Li2Mo3Ir15 (C2/m) / r2SCAN meta-GGA / net magnetic moment μ: 0.00 μ_B/atom
Pt-Cd-Zn compound Pt2CdZn (P4/mmm, tetragonal) / r2SCAN meta-GGA / net magnetic moment μ: 0.00 μ_B/atom
beta-lithium phosphate / HSE06 hybrid DFT / calculated energy band gap: 8.09 eV; vs observed: Li3PO4 (Pnma): optical gap = 8.16 eV (single crystal, 293 K, optical absorption edge at K = 100 cm-1)
defect chalcopyrite cadmium gallium selenide / the Wannier-Mott model (on r2SCAN's masses and permittivity) / a_exc (Wannier-Mott): 29.6 angstrom / Eb (Wannier-Mott): 0.037 eV